[r2SCAN] ZnGePAs in R3m: DOS near EF (about ±0.4 eV) = 0.209 states/eV per atom
[LDA] zinc-blende InSb: average volume per atom = 34 Å³ per atom [expt.: volume 34.12 Å³/atom (diffraction)]
[PBE] ZrO2 in Pca2_1, (0 1 0) face, 15.3 Å film: ionization energy = 7.0 eV
[revTPSS] GeSiCSn in Pm, B on the C site (B_C) (next to 3 Si and 1 Sn), 8.33% B: DOS near EF (about ±0.4 eV) = 0.084 states/eV per atom
[LAK] Si5C3Ge2 in C2, (1 0 0) face, 15.3 Å film: E_vac − E_CBM = 4.2 eV
[LDA] Ti2CN in R-3m, Pb on the Ti site (Pb_Ti), 1 in 14: DOS near EF (about ±0.4 eV) = 0.351 states/eV per atom
[PBE+D3] face-centered cubic Cu, (1 1 1) face, 4.2 Å film: DOS near EF (about ±0.2 eV) = 0.344 states/eV per atom
[PBE] Mg3ZnO4 in Pm-3m: S-wave velocity of the polycrystalline material = 4.899 km/s, ΘD (elastic) = 756.0 K
[LDA] W3MoS8 in P-6m2, neutral W vacancy (V_W) (site 1 of 2), 36-atom cell, from the pure elements (remark: doubtful: it includes the strain energy of another functional's geometry): E_form = 6.0 eV
[PBE] Nb3WSi8 in Immm, (0 1 0) face, 12.2 Å film: DOS near EF (about ±0.2 eV) = 0.412 states/eV per atom
[PBE0@PBE] rock-salt RbCl in Fm-3m, (001) surface, 19.6 Å film: E_vac − E_CBM = 0.6 eV [expt.: RbCl (Fm-3m): electron affinity 0.5 eV (film, photoelectric yield with synchrotron radiation)]
[PBE+rVV10L] Sr2HfRuO6 in I4/m: average volume per atom = 13 Å³ per atom
[PBE] La7Ni3 in P6_3mc: a = 10.11 angstrom, c lattice constant = 6.486 angstrom [expt.: a = 10.14, c = 6.475 Å (diffraction)]
[SevenNet-l3i5 (machine-learned potential)] Zn2CdMn3Te6 in P312 (remark: not the ground state): elastic constant C44 = 7.53 GPa, ω_max(Γ) of the simulation cell = 161.2 cm-1
[PBE] GaAlSb2 in R3m: a = 4.399 angstrom, c lattice constant = 21.54 angstrom, crystallographic density Dx = 4.696 g/cm³, average distance from each atom to its closest neighbor = 2.692 angstrom, minimum interatomic distance = 2.692 angstrom
[PBE] W2MoGe2Si4 in Cm, Ga on the Ge site (Ga_Ge) (next to 1 Mo, 5 Si and 4 W), 1 in 6: DOS near EF (about ±0.4 eV) = 0.196 states/eV per atom
[PET-OMAD-S+D3(BJ) (machine-learned potential)] InGaP2 in Amm2: average volume per atom = 22 Å³ per atom
[LAK] cubic SrTiO3 in Pm-3m: average volume per atom = 12 Å³ per atom [expt.: volume 11.85 Å³/atom (diffraction)]
[PBE+D3(BJ)] WTe2 in Pmn2_1, ultrathin sheet, 2 layers: average distance from each atom to its closest neighbor = 2.748 angstrom, thickness d from the bottommost to the topmost atom = 11.06 angstrom, mean interlayer distance = 6.870 angstrom
[HSE06@PBE] Mg3SSe2 in I-4m2: calculated Eg = 3.7 eV
[PBE] Mg3La3TlGa2 in P3, neutral La-on-Mg antisite defect (La_Mg), 27-atom cell, from the pure elements: E_form = 0.9 eV
[HSEsol] In2AlAs3 in I-4m2, (1 0 0) face, 10.5 Å film: calculated minimum direct band gap = 1.546 eV
[PET-OMat-S (machine-learned potential)] HfTiCSi in Pmc2_1, P on the C site (P_C), 1 in 8: substitution energy = -1.4 eV
[PBEsol] NaLiNb2O6 in R3: average volume per atom = 11 Å³ per atom
[PBE] Ru2GaAl in P4/mmm, (1 1 0) face, 4.2 Å film: calculated Eg = 0.0 eV
[rSCAN] InF3 in R-3c, Pb on the In site (Pb_In), 1 in 8: cell spin magnetic moment = 1 Bohr magnetons, max. atomic spin moment ms = 0.313 Bohr magnetons
[r2SCAN] Tl2VCS in P-6m2, P on the C site (P_C), 1 in 7: DOS near EF (about ±0.4 eV) = 0.241 states/eV per atom, spin polarization around the Fermi energy = 50.43 %, cell spin magnetic moment = 7.713 Bohr magnetons, max. atomic spin moment ms = 1.120 Bohr magnetons
[PBEsol] hexagonal close-packed Ni, (0001) face, 10.2 Å film: DOS near EF (about ±0.2 eV) = 2.055 states/eV per atom, spin polarization around the Fermi energy = -83.06 %, max. atomic spin moment ms = 0.701 Bohr magnetons
[PBE] FeB-type LaSi in Pnma, (010) surface, 10.0 Å film: surface energy σ = 0.9 J m⁻²
[PBE] NiGa2Se4 in I-42m, (1 0 1) face, 4.9 Å film: average distance from each atom to its closest neighbor = 2.359 angstrom, extent of the slab's atomic coordinates along the surface normal = 3.834 angstrom, minimum interatomic distance = 2.321 angstrom
[PBE] ScYAlN3 in P3m1 (remark: doubtful: it includes the strain energy of another functional's geometry): heat of formation = -1.4 eV atom⁻¹
[PBEsol] GaVC2 in P6_3mc: ΘD (elastic) = 491.0 K